First-principles data

| crystal | space group | system | theory | remark | CBM depth below vacuum [eV] | experimental value |
|---|---|---|---|---|---|---|
| BaHgO₂ (11-20) | R-3m, No. 166 | slab thickness = 6.3 Å | PBE0@PBE | - | 1.46 | - |
| ordered In₀.₈Ga₀.₂Sb (100) | I-4m2, No. 119 | slab thickness = 9.3 Å | DFT-PBE | - | 4.03 | - |
| CaF₂ (calcium fluoride) | - | slab model of the (010) surface, film thickness ~7 Å | PBEsol+D3(BJ) | - | 1.21 | - |
| rocksalt lead telluride (001) | Fm-3m, No. 225 | slab thickness = 16.1 Å | HSE06@PBE | - | 3.60 | PbTe (Fm-3m): electron affinity 4.6 eV (photoemission) |
| WMoSSe₃ | Pmn2₁, No. 31 | 2D sheet, thickness of 3 layers | r²SCAN+D3(BJ) | doubtful | 3.80 | - |
| ZrSiO4 | I41/amd | (110) surface, 7.0 Å film | PBE0@PBE | - | 2.46 | - |
| ZrO₂ (zirconium dioxide) | - | slab model of the (100) surface, film thickness ~9 Å | DFT-HSE06 | - | 1.72 | - |
| CdCl₂ (cadmium chloride) | R-3m, No. 166 | 2D sheet, thickness of 2 layers | PBE+D3(BJ) | - | 4.23 | - |
| In₂GaP₃ (100) | I-4m2, No. 119 | slab thickness = 4.0 Å | PBEsol+D3(BJ) | - | 3.64 | - |
| Hf₂ZrS₂Se₄ | Cm, No. 8 | 2D sheet, 1L | TPSS | - | 5.03 | - |
| In₂GaP₂As (010) | Imm2, No. 44 | slab thickness = 18.3 Å | DFT (LDA) | - | 4.36 | - |
| Rb₄HCl₃ (110) | P4/mmm, No. 123 | slab thickness = 16.2 Å | DFT-PBE | - | 0.84 | - |
| LiGaGe-type lithium zinc antimonide (10-10) | - | slab thickness = 7.7 Å | SCAN | - | 3.83 | - |
| ordered AlP₀.₅As₀.₅ (11-20) | R3m, No. 160 | slab thickness = 9.9 Å | DFT (LDA) | - | 4.88 | - |
| Ga₂O₃ (gallium(III) oxide) | - | slab model of the (100) surface, thickness of about 12 Å, with substitution of the outermost Ga by Al | DFT (LDA) | - | 4.27 | - |
| β-Zn2V2O7 | C2/m | (110) surface, 5.0 Å film | PW91 | - | 4.93 | - |